Calculated properties

## KLiSe [P4/nmm]
r2SCAN meta-GGA results
volume: 24.4 Å³/atom
experiment: volume = 24.62 Å³/atom (diffraction)

## O₃RbRu [Pm3̄m, #221]
r2SCAN meta-GGA results
volume: 12.2 Å³/atom

## CoNiSn [P6₃/mmc, #194]
r²SCAN+rVV10 results
volume: 13.6 Å³/atom
experiment: volume = 12.76 Å³/atom (diffraction)

## RhSSn [P2₁/c, #14]
r²SCAN+rVV10 results
volume: 18.5 Å³/atom

## K2CoFeO4 [I-4]
r²SCAN+U results
volume: 15.2 Å³/atom

## Ba₂O₆TeTl [R3̄, #148]
r2SCAN meta-GGA results
volume: 15.8 Å³/atom

## GeReTi [P4/nmm, #129]
r2SCAN meta-GGA results
volume: 15.9 Å³/atom

## BaNb2P2 [I4/mmm]
r2SCAN meta-GGA results
volume: 22.4 Å³/atom

## O₆PbSb₂ [P3̄1m, #162]
HSEsol results
volume: 14.4 Å³/atom
experiment: volume = 14.54 Å³/atom (diffraction)

## BeCs₂P₂ [Cmc2₁, #36]
r2SCAN meta-GGA results
volume: 29.0 Å³/atom

## KLi₂NbO₄ [P6₃cm, #185]
r²SCANh results
volume: 14.4 Å³/atom

## Cs2Co2O5 [R-3m]
r²SCAN+rVV10 results
volume: 22.9 Å³/atom

## ScSeBr [Pmmn]
HSEsol results
volume: 27.7 Å³/atom

## CuMnNi₃O₅ [Cm, #8]
r²SCAN+U results
volume: 9.6 Å³/atom

## Cl₅O₂₄W₉ [P2, #3], non-spin-polarized
r2SCAN meta-GGA results
volume: 22.6 Å³/atom

## Al₂O₁₃Ta₄ [C2/m, #12]
DFT (PBE) results
volume: 12.9 Å³/atom

## Zr2MoB2 [P4/mbm]
r2SCAN meta-GGA results
volume: 13.8 Å³/atom

## Ni₄PtRh₃ [C222, #21]
r2SCAN meta-GGA results
volume: 12.6 Å³/atom

## TlBaScF6 [F-43m]
r²SCAN0 results
volume: 21.0 Å³/atom

## AsLiO₃ [P3̄1m, #162]
r²SCANh results
volume: 9.8 Å³/atom
experiment: AsLiO3 (R-3): volume = 9.48 Å³/atom (diffraction)

## Cl₆K₃Lu [R3̄c, #167]
DFT (PBE) results
volume: 32.9 Å³/atom

## AgO [P4₂/mmc, #131]
r2SCAN meta-GGA results
volume: 14.5 Å³/atom
experiment: AgO (C2/c): volume = 13.33 Å³/atom (diffraction)

## As₂FeMn [P2₁/m, #11], non-spin-polarized
r2SCAN meta-GGA results
volume: 13.1 Å³/atom

## BiNaS₂ [C2, #5]
HSE06+D3 results
volume: 22.5 Å³/atom

## LiS₈V₄ [P3̄m1, #164]
DFT (PBEsol) results
volume: 16.6 Å³/atom

## MgO₉V₈ [Pmmn, #59]
r2SCAN meta-GGA results
volume: 9.7 Å³/atom

## O₆Ra₂UZr [Fm3̄m, #225]
r²SCAN+U results
volume: 16.7 Å³/atom

## LiMnTe₂ [Pna2₁, #33]
r2SCAN meta-GGA results
volume: 30.3 Å³/atom

## Mn3RhC [Pm-3m]
r2SCAN meta-GGA results
volume: 12.2 Å³/atom

## ScTe [P63/mmc], no spin
r2SCAN meta-GGA results
volume: 25.4 Å³/atom
experiment: ScTe (P63/mmc): volume = 24.71 Å³/atom (293 K, diffraction)

## TlAuBr3 [I4/mmm]
HSEsol results
volume: 31.4 Å³/atom

## AgMn₂O₄ [P2/m, #10]
r²SCAN+U results
volume: 13.4 Å³/atom